Computed values

DFT-LDA gives orthorhombic Cd5SnSe4Te2 (space group Pmm2) (lattice parameters set to Hg5SnSe4Te2 values) a density of states within about 0.4 eV of the Fermi level of 0.334 states/eV per atom.

MEAM (force field) gives orthorhombic Fe3Co (space group Immm) (biaxially strained by +4.5% in the (010) plane) a volume of 12.3 Å³/atom.

r2SCAN+D3(BJ) gives trigonal CdGeTeO6 (space group P-31m) (biaxially strained by -1% in the (0001) plane) a lattice constant a of 5.111 Å, a lattice constant c of 9.743 Å, a density of 6.158 g/cm³, a mean distance to the nearest neighbour of 1.944 Å, a shortest distance from Ge to its first shell of neighbours of 1.902 Å and a longest distance from Ge to its first shell of neighbours of 1.902 Å.

mBEEF predicts that Pt3Ni3Mg2 (space group Pmmm) has a density of states within about 0.2 eV of the Fermi level of 0.561 states/eV per atom, a spin polarisation near the Fermi level of -50.44 % and a largest spin moment on one atom of 0.819 μB.

r2SCAN meta-GGA predicts that orthorhombic WTi3O8 (space group Immm) (+2.4% biaxial strain in (001), no Poisson relaxation) has a mean distance to the nearest neighbour of 1.989 Å, a shortest distance from W to its first shell of neighbours of 2.007 Å and a longest distance from W to its first shell of neighbours of 2.008 Å.

r2SCAN meta-GGA predicts that monoclinic Cu2HgSnSSe3 (space group Cm) (-1% uniaxial deformation along [001]) has a volume of 23.8 Å³/atom.

revTPSS predicts that trigonal Co5Ni2Si2Ge2 (space group P3m1) (remark: doubtful: it includes the strain energy of another functional's geometry) has an energy of formation of -0.34 eV/atom.

SevenNet-l3i5 (machine-learned potential) gives rhombohedral In3Al2P4Sb (space group R3m) a volume of 26.0 Å³/atom.

v2-sregTM predicts that hexagonal vanadium monoselenide (space group P63/mmc) (biaxially strained by -2.4% in the (10-10) plane) (remark: not the ground state) has a net moment of 1.32 μB/atom.

RPA@r2SCAN gives monoclinic Mg2SiGeO6 (space group C2/m) an energy of formation of -2.58 eV/atom.

r2SCAN meta-GGA predicts that Zn4P6N12S (space group I-43m) has a lattice constant a of 8.168 Å, a density of 3.946 g/cm³, a mean distance to the nearest neighbour of 1.727 Å, a shortest distance from P to its first shell of neighbours of 1.627 Å and a longest distance from P to its first shell of neighbours of 1.627 Å. When it is measured, a = 8.227 Å (cubic) and the density is 3.86 g/cm³ (cubic, X-ray density from lattice parameter).

r2SCAN meta-GGA predicts that B1 cadmium telluride (-0.8% uniaxial deformation along [001]) has a volume of 28.0 Å³/atom. When unstrained CdTe (F-43m) is measured, the volume is 34.01 Å³/atom (diffraction).